crystal; symmetry; system; functional; computed energy gap [eV]; experiment
hexagonal K₃P (potassium phosphide); P6₃/mmc, hexagonal; -; DD-r²SCANH; 1.34; -
monoclinic InSnI₂Cl; Cm, monoclinic; -; HSEsol; 2.28; -
orthorhombic ZrNiGe (zirconium nickel germanide); Pnma, orthorhombic; -; DFT (PBE); 0.00; -
hexagonal Ba₂SrAg₃Sb₃ (barium strontium silver antimonide); P6₃22, hexagonal; -; HSE06 hybrid DFT; 0.50; -
Cs2AlH2(BH4); Cmcm; start: r²SCAN; GW (G₀W₀@r²SCAN); 2.02; -
tetragonal In₃GaP₄ (indium gallium phosphide); I-42m, tetragonal; -; HSE06 with spin-orbit coupling; 1.57; In0.75Ga0.25P (P63mc): band gap = 1.6 eV (nanostructure, 10 K, photoluminescence assigned to band-to-band emission)
tetragonal NaCuSe (sodium copper selenide); P4/nmm, tetragonal; -; an optimally tuned hybrid with spin-orbit coupling; 1.49; -
cubic Lu₂ZnO₄ (lutetium zinc oxide); Fd-3m, cubic; -; HSE06 hybrid DFT; 4.18; -
orthorhombic TlBiF₆ (thallium bismuth fluoride); Pmn2₁, orthorhombic; -; HSE06 hybrid DFT; 3.74; -
trigonal Cs₂SbCl₆; P-3m1, trigonal; -; r2SCAN meta-GGA; 0.00; -
tetragonal NiCo₂SiS₄; I-42m, tetragonal; -; r2SCAN meta-GGA; 0.00; -
tetragonal LiScZrO₄ (lithium scandium zirconium oxide); P4₃22, tetragonal; -; HSE06 hybrid DFT; 5.32; -
hexagonal intermetallic BaAgPb; P-6m2, hexagonal; -; r2SCAN meta-GGA; 0.00; -
Ba3TaS5; P63/mcm; -; HSE06 hybrid DFT; 0.00; -
triclinic Ag₃Au₅S₄ (silver gold sulfide); P1, triclinic; -; HSE06 hybrid DFT; 0.46; -
alpha-PbF₂; -; -; HSE06 hybrid DFT; 5.67; PbF2 (cubic, Fm-3m): band gap = 5.0 eV
orthorhombic Cs₂AgI₃ (cesium silver iodide); Pnma, orthorhombic; -; HSEsol; 3.69; -
monoclinic PTeO₃F₃; P2₁/c, monoclinic; -; DD-r²SCANH with spin-orbit coupling; 8.10; -
monoclinic NaAlTiO₄ (sodium aluminum titanium oxide); Pm, monoclinic; no spin; r2SCAN meta-GGA; 2.08; -
orthorhombic BaLaCuS₃ (barium lanthanum copper sulfide); Cmcm, orthorhombic; -; r²SCAN+rVV10; 1.55; -
zinc-blende MgTe; -; -; DFT (PBEsol); 2.34; band gap = 3.6 eV
monoclinic PdCl₂ (palladium chloride); C2/c, monoclinic; -; r²SCAN+rVV10; 0.99; -
tetragonal HgF₂ (mercury fluoride); P4/nmm, tetragonal; -; DFT (PBE); 1.12; -
cubic K₃AcO₃ (potassium actinium oxide); Pm-3m, cubic; -; HSE06 hybrid DFT; 2.47; -